DFT results

Crystal; Space group; Case; measured; Functional; Remark; Result
PbSiS4; I-4, #82; pressurized to 6 GPa; -; B3PW91; doubtful: the step to a band edge, which was taken from another method's bands, may not hold here; theoretical band gap Eg 1.31 eV
2H-WSSe; P63mc, #186; -; -; GFN1-xTB (tight binding); -; hole conductivity effective mass (directional harmonic mean) 0.697 mₑ
MgHgZn3Se5; R3m, #160; -; -; DFT-PBE; -; "ρ 5.288 g/cm³; average nearest-neighbour interatomic distance 2.516 Å; lattice constant a 4.159 Å; lattice parameter c 51.30 Å; average nearest-neighbor distance at the 4-coordinate Se site 2.556 Å"
TaP; I41md, #109; uniaxially strained by -2.4% along [100], zero transverse strain; unstrained TaP (non-centrosymmetric body-centred tetragonal (NbAs type), I41md): highest zone-centre phonon 410.9 cm⁻¹ (single crystal, 300 K, polarized micro-Raman); DFT-PBEsol; without LO-TO splitting; highest Γ-point phonon frequency 420 1/cm
TaW3N4; Amm2, #38; under biaxial strain of +2% in the (001) plane; -; DFT-r2SCAN; -; volume 10.6 Å3/atom
MgCd2ZnO4; Amm2, #38; -; -; MACE-MPA-0 (machine-learned potential); -; "GH 28.05 GPa; Hill-averaged Young's modulus 77.13 GPa"
AgBr; Fm-3m, #225; in the AgCl lattice; -; DFT-r2SCAN; -; "average nearest-neighbour interatomic distance 2.771 Å; average nearest-neighbor distance at the 6-coordinate Br site 2.771 Å"
Si2Bi2O; I4/mmm, #139; -; -; MS2; -; theoretical band gap Eg 0.00 eV
AgCu7O4; R-3m, #166; -; -; DFT-PBEsol; -; theoretical lowest direct bandgap 0.294 eV
Ru4Ir; Cm, #8; +3% [010] uniaxial strain; -; DFT-r2SCAN; -; theoretical band gap Eg 0.00 eV
MnFePt2Ni4; Pmmm, #47; -; -; PET-OMat-S (machine-learned potential); -; softest optical mode frequency at q = 0 (negative if unstable) 99.54 1/cm
PtS2; -; freestanding sheet, biaxially strained in plane by +1.2%; -; GFN1-xTB (tight binding); -; theoretical band gap Eg 1.41 eV
ThAl; Cmcm; +2.4% uniaxial strain along [100]; -; DFT-r2SCAN; without LO-TO splitting; highest Γ-point phonon frequency 342 1/cm
NaLiNb2O6; R3; +1% biaxial strain in the (10-10) plane; -; DFT-PBE; -; "strain energy 1.052 meV atom⁻¹; avg. in-plane stress (+ = tension) 1.678 GPa"
Mg3Al2O6; R3m; -; -; DFT-PBEsol; -; B0 161 GPa
3C-SiC; F-43m; -1% biaxial strain in the (111) plane; unstrained SiC (F-43m): volume 10.35 Å³/atom (diffraction); DFT-PBEsol; -; volume 10.2 Å3/atom
Zn2SeTe; P3m1; -; ZnSe0.5Te0.5 (alloy, F-43m): band gap 2.12 eV; DFT-PBE; -; theoretical lowest direct bandgap 0.433 eV
Zr4Ti2NbN7; R-3m; -; -; DFT-PBE; -; "lattice constant a 3.167 Å; lattice parameter c 54.26 Å; ρ 6.886 g/cm³; average nearest-neighbour interatomic distance 2.227 Å; minimum first-shell distance around Nb 2.225 Å; longest Nb–neighbour distance in the first coordination sphere 2.225 Å"
γ-Li3AsO4; Pnma; +1.5% biaxial strain in the (001) plane; -; mBJ; doubtful; hole conductivity effective mass (directional harmonic mean) 6.155 mₑ
TiNbN2; C2/m; -3% biaxial strain in the (001) plane, other dimensions held; -; MACE-MPA-0 (machine-learned potential); -; "strain energy 40.79 meV atom⁻¹; avg. in-plane stress (+ = tension) -22.91 GPa"
AuCuO4Cl2; -; sheet; -; DFT-PBEsol; doubtful; hole conductivity effective mass (directional harmonic mean) 6.382 mₑ
SnReS4; Imma; -; -; DFT-HSE06; -; largest on-site spin moment 0.681 Bohr magnetons
AlGaB2N4; Amm2, #38; uniaxially strained by +2% along [001], zero transverse strain; -; MACE-MPA-0 (machine-learned potential); -; "strain energy 3.927 meV atom⁻¹; uniaxial stress (tension positive) 7.559 GPa"
MgGa2S2Se2; C2, #5; under biaxial strain of +2.25% in the (001) plane; -; CHGNet 0.3.0 (machine-learned potential); -; volume 25.4 Å3/atom
PbSi3C2Ge2; Cmm2; -; -; DFT-r2SCAN; -; volume 16.9 Å3/atom
InAl2Sb3; P3m1, #156; -; -; DFT-PBE; -; CBM effective mass 0.05 mₑ
cubic BaFeO3; Pm-3m, #221; ferromagnetic (110) sheets with alternating magnetization; -; DFT-PBE; -; "density of electronic states g(E) within roughly 0.4 eV on either side of the Fermi level 0.259 states/eV per atom; largest on-site spin moment 3.006 Bohr magnetons; energy relative to the ferromagnetically initialized state 95.28 meV per Fe atom"
Li4TeSeO8; Amm2, #38; under biaxial strain of +3% in the (001) plane; -; SCAN; -; CBM effective mass 0.74 mₑ
TiMoC; R3m, #160; -; -; SCAN; -; ΔHf -0.46 eV per atom
TiHf2S4Se2; -; freestanding sheet; -; PW91; -; IP 5.84 eV
KLi2CuO2; I4mm; -; -; MACE-MPA-0 (machine-learned potential); -; softest optical mode frequency at q = 0 (negative if unstable) 58.25 1/cm
monoclinic ZrO2; P21/c, #14; -; volume 11.88 Å³/atom (diffraction); DFT-r2SCAN; -; volume 11.8 Å3/atom